AuLaZn2Te4 (P2/m, no. 10), P = 4 GPa / PET-OMat-S (machine-learned potential) (remark: doubtful: the cells may differ in a second way, such as a distortion that only some of them made, so their differences needn't come from the stated change) / average volume per atom: 26.1 Å^3/atom
In5BAs6 (Pm, no. 6), +2% isotropic strain within the (001) plane / PET-OMAD-S (machine-learned potential) / average volume per atom: 26.1 Å^3/atom
Au (Fm-3m, no. 225), uniaxial [110] strain of +1.2% / PET-OMat-S (machine-learned potential) / average volume per atom: 17.9 Å^3/atom; vs experimental value: unstrained Au (Fm-3m): volume = 16.96 Å³/atom (diffraction)
Al3NiCo2 (P4/mmm, no. 123) / GGA-PBEsol / average volume per atom: 11.4 Å^3/atom
GaMgB4 (Immm, no. 71) / r²SCAN / average volume per atom: 9.3 Å^3/atom
TiNbSn2As2 (P4mm) / r²SCAN / average volume per atom: 19.9 Å^3/atom
MoTa5 (Cmmm, no. 65), P = 4 GPa / EAM (force field) / average volume per atom: 17.2 Å^3/atom
Fr4K2ICl5 (P-3m1) / PET-MAD-S 1.6+D3(BJ) (machine-learned potential) (remark: doubtful: it relaxed to a cell whose proportions differ from the given one's by over 8%) / average volume per atom: 41.0 Å^3/atom
RuMg2H6 (Fm-3m, no. 225) / HSE / average volume per atom: 7.9 Å^3/atom
Sr2SH2 (I4/mmm, no. 139) / r²SCAN / average volume per atom: 19.0 Å^3/atom
RhRuTiB (F-43m, no. 216) / MS1 / average volume per atom: 12.1 Å^3/atom
Al2GeSe (I-42d, no. 122), -1.6% isotropic strain within the (001) plane / HSE / average volume per atom: 23.3 Å^3/atom
SrPb2SnTe3S (Pm) / PET-MAD-S 1.6 (machine-learned potential) / average volume per atom: 33.7 Å^3/atom
Ti2WZr2C5 (R-3m, no. 166), ordered, space group R-3m, 0% unlike pairs / GGA-PBEsol / average volume per atom: 11.0 Å^3/atom
Sn2CdS3 (Cmcm, no. 63) / r2SCAN+rVV10 / average volume per atom: 23.0 Å^3/atom
C2H6Zn (P2_1/c, no. 14), P = 1 GPa / r2SCAN+D3(BJ) / average volume per atom: 8.5 Å^3/atom; vs experimental value: C2H6Zn (P21/c) at ambient pressure: volume = 10.61 Å³/atom (150 K, diffraction)
Ga3N2P (R3, no. 146) / PET-OMat-S (machine-learned potential) / average volume per atom: 14.5 Å^3/atom
Al3GaNAs3 (P3m1, no. 156) / GGA-PBEsol / average volume per atom: 19.4 Å^3/atom
Sn4Ir3 (C2/m, no. 12), uniaxial [100] strain of -3.6% / PET-OMAD-S (machine-learned potential) / average volume per atom: 19.5 Å^3/atom
CuAu-type InCuS2, uniaxial [110] strain of +0.5% / HSE / average volume per atom: 21.5 Å^3/atom; vs experimental value: unstrained InCuS2 (I-42d): volume = 21.22 Å³/atom (diffraction)
ordered Fe3Sn0.5Si0.5 (P4/mmm, no. 123), spin polarization neglected / GGA-PBEsol / average volume per atom: 11.2 Å^3/atom
Ga4InIrDy (P4/mmm, no. 123) / SevenNet-l3i5 (machine-learned potential) / average volume per atom: 19.3 Å^3/atom
VBiBa2N4 (P4mm, no. 99) / SevenNet-l3i5 (machine-learned potential) / average volume per atom: 18.2 Å^3/atom
kyanite (Al2SiO5), uniaxial [100] strain of -0.8% / r²SCAN / average volume per atom: 9.1 Å^3/atom; vs experimental value: unstrained Al2SiO5 (P-1): volume = 9.17 Å³/atom (diffraction)